DFT results

With DFT (r2SCAN), we obtain for GeSr4Te2 (I-42d) a net magnetic moment μ of 0.0 μB per atom.

With r2SCAN+rVV10, we obtain for LaSbSeSr3Te2 (R3m) a net magnetic moment μ of 0.0 μB per atom.

Calculations on B4Co3Mn (Pm) with DFT (r2SCAN) yield a net magnetic moment μ of 0.3 μB per atom. Experimentally, Co0.75Mn0.25B (alloy, Pnma) has a saturation moment per atom of 0.2646 μB (VSM).

With r2SCAN+rVV10, we obtain for Ga4SeS3 (P63/mmc) a net magnetic moment μ of 0.0 μB per atom.

With optB86b-vdW, we obtain for Ba4LiSbTe3 (P3m1) a net magnetic moment μ of 0.0 μB per atom.

Calculations on Ir2Cu3Ge2 (Ibam) with DFT (r2SCAN) yield a net magnetic moment μ of 0.0 μB per atom.

With r2SCAN+rVV10, we obtain for Cs5LaBi4Te10 (C2/m) a net magnetic moment μ of 0.0 μB per atom.

With r2SCAN+rVV10, we obtain for B32CsN8O8Ti28 (R-3m) a net magnetic moment μ of 0.0 μB per atom.